{"formula": "AgAlSSe", "sg": "Cc", "xc": "DD-PBE0", "computed band gap [eV]": 2.65}
{"formula": "CoPt4Ni3Si4", "sg": "Pm, No. 6", "case": "neutral missing Si atom (next to 2 Co, 4 Ni and 3 Pt), simulation box of 24 atoms", "xc": "HISS", "density of states within about 0.4 eV of the Fermi level [states/eV per atom]": 0.290}
{"formula": "Hf4Ti2Al3C3", "sg": "C2/c, No. 15", "case": "neutral missing Al atom (site 2 of 2), 24-atom supercell, elemental reference states", "xc": "vdW-DF3-opt1", "remark": "doubtful: it includes the strain energy of another functional's geometry", "defect formation energy [eV]": 2.85}
{"formula": "CoNiCu3", "sg": "I4mm, No. 107", "xc": "HSE06", "remark": "doubtful: it includes the strain energy of another functional's geometry", "energy of formation [eV/atom]": 0.03}
{"formula": "(100) Ag2ZnSiO4 surface", "sg": "I-4, No. 82", "case": "7.4-Å-thick slab", "xc": "r2SCAN", "electron affinity [eV]": 5.38}
{"formula": "Hf2VPtN", "sg": "P4/mmm", "case": "neutral Pt vacancy, 30-atom cell, from the pure elements", "xc": "PBEsol", "remark": "doubtful", "defect formation energy [eV]": 4.33}
{"formula": "ordered W0.75Mo0.25SSe0.5Te0.5", "sg": "P3m1, No. 156", "case": "neutral Se-on-S antisite (site 3 of 4), simulation box of 48 atoms", "xc": "PBE0", "computed widest gap near the Fermi level [eV]": 0.270, "computed gap between filled and empty levels [eV]": 0.270}
{"formula": "Cd6STe5", "sg": "P3m1", "case": "neutral Cd vacancy (site 4 of 6), 36-atom cell, from the pure elements", "xc": "PBEsol", "defect formation energy [eV]": 2.34}
{"formula": "Li2SeI6", "sg": "R-3, No. 148", "case": "two-dimensional crystal, 3 ML", "xc": "HSE06+D3", "computed smallest direct gap [eV]": 2.552}
{"formula": "Ba2TiO4 (barium orthotitanate)", "sg": "P2_1/c, No. 14", "case": "substitutional Cs impurity at the Ba site (6-fold site), substituted fraction x = 1/8", "xc": "optB88-vdW", "remark": "doubtful: it includes the strain energy of another functional's geometry", "substitution energy [eV]": 4.47}
{"formula": "(100) Sr4BiTe2Br surface", "sg": "I4/mmm, No. 139", "case": "16.4-Å-thick slab", "xc": "r2SCAN", "electron affinity [eV]": 2.33}
{"formula": "(001) WMo2Si6 surface", "sg": "Fmmm, No. 69", "case": "13.6-Å-thick slab", "xc": "SevenNet-0 (machine-learned potential)", "surface energy [J/m2]": 1.17}
{"formula": "BaYb2NiO5", "case": "(100)-oriented film, thickness ~7 Å, Pt replacing the outermost Ni atoms", "xc": "r2SCAN", "remark": "doubtful; 4f levels left out", "electron affinity [eV]": 2.19}
{"formula": "(11-20) ordered Hg0.2Zn0.8S0.6Te0.4 surface", "sg": "R3m, No. 160", "case": "4.1-Å-thick slab", "xc": "PBEsol", "electron affinity [eV]": 3.49}
{"formula": "Fe3Co2Ni3", "sg": "P4mm", "case": "(110) surface, 5.2 Å film", "xc": "r2SCAN", "net moment [μB/atom]": 1.91}
{"formula": "Sr2ScO3Cl", "sg": "P4/nmm, No. 129", "xc": "r2SCAN", "lattice constant a [Å]": 4.090, "lattice constant c [Å]": 14.13, "experiment": "a = 4.081, c = 14.111 Å (single crystal, X-ray diffraction)"}
{"formula": "La6IrSn2", "sg": "P-62m, No. 189", "xc": "r²SCAN+SOC", "density of states within about 0.2 eV of the Fermi level [states/eV per atom]": 1.265}
{"formula": "RbScS2", "case": "(11-20)-oriented film, thickness ~10 Å, Cs replacing the outermost Rb atoms", "xc": "HSE06", "ionization energy [eV]": 4.57}
{"formula": "SrYAgSe3", "sg": "P2_1/m, No. 11", "xc": "PBEsol", "mean electron mass [m_e]": 0.41}
{"formula": "Ni3PdSi4", "sg": "I4mm, No. 107", "xc": "r2SCAN", "remark": "doubtful: the cell and its end members may not have kept one structure", "energy of mixing from NiSi and PdSi in the Pmmn structure [meV/atom]": 40.64}
{"formula": "PtCu8", "sg": "I4/mmm, No. 139", "case": "neutral interstitial N, 27-atom supercell, elemental reference states", "xc": "BEEF-vdW", "remark": "doubtful: it includes the strain energy of another functional's geometry", "defect formation energy [eV]": 2.98}
{"formula": "V2Pt3Se5Te5", "sg": "Cm, No. 8", "xc": "r²SCAN+D3(BJ)", "mean spacing of the layers [Å]": 5.763}
{"formula": "ordered Ga0.75Al0.25Sb0.25As0.75", "sg": "Amm2, No. 38", "xc": "r2SCAN", "computed band gap [eV]": 0.19}
{"formula": "Hf3GeO8", "sg": "P2/m, No. 10", "case": "substitutional Y impurity at the Hf site (site 1 of 2), substituted fraction x = 1/6", "xc": "MVS", "net spin moment of the cell [μB]": 1.003, "largest spin moment on one atom [μB]": 0.699}
{"formula": "MgMoF5", "sg": "C2/c", "case": "neutral F vacancy (site 3 of 3), 28-atom cell", "xc": "PBEsol", "remark": "not the ground state", "net spin moment of the cell [μB]": 13, "largest spin moment on one atom [μB]": 2.198}
{"formula": "BaPt4Pd8", "sg": "C2/m, No. 12", "case": "neutral missing Pd atom (10-fold site), simulation box of 26 atoms", "xc": "HSE06", "density of states within about 0.4 eV of the Fermi level [states/eV per atom]": 0.782}
{"formula": "InGa2TeSe2", "sg": "P1", "case": "P substituting for Se (site 4 of 4), 1 in 12", "xc": "r²SCAN+D3(BJ)", "lattice constant a [Å]": 3.940, "lattice constant b [Å]": 8.513, "lattice constant c [Å]": 10.47, "mean distance from the doped site to its 3 nearest neighbours [Å]": 2.420, "change in volume per atom [%]": -1.908}
{"formula": "HMnNiO3", "sg": "Cmc2_1, No. 36", "case": "neutral interstitial Li, simulation box of 24 atoms", "xc": "GAM", "remark": "doubtful", "net spin moment of the cell [μB]": 0.046, "largest spin moment on one atom [μB]": 4.007}
{"formula": "Ca2Nb2O7 (calcium pyroniobate)", "sg": "C2/m, No. 12", "case": "substitutional Na impurity at the Ca site, substituted fraction x = 1/6", "xc": "DD-r²SCANH", "computed widest gap near the Fermi level [eV]": 5.437, "computed gap between filled and empty levels [eV]": 1.009, "net spin moment of the cell [μB]": 1, "largest spin moment on one atom [μB]": 0.327, "experiment": "undoped Ca2Nb2O7 (phase not stated): band gap = 4.3 eV (powder)"}
{"formula": "ordered Sc0.75Ga0.25N", "sg": "Pmmm, No. 47", "case": "substitutional Si impurity at the N site (site 4 of 5), 12.5% Si-doped", "xc": "PBEsol0", "remark": "doubtful", "net spin moment of the cell [μB]": 0.200, "largest spin moment on one atom [μB]": 0.040}
{"formula": "Cs4TeSSe4", "sg": "Cm", "xc": "MACE-MPA-0 (machine-learned potential)", "energy of formation [eV/atom]": -0.84}
{"formula": "La2Y2BiSb", "sg": "Imma, No. 74", "xc": "r²SCAN+D3(BJ)+SOC", "volume [Å³/atom]": 31.5}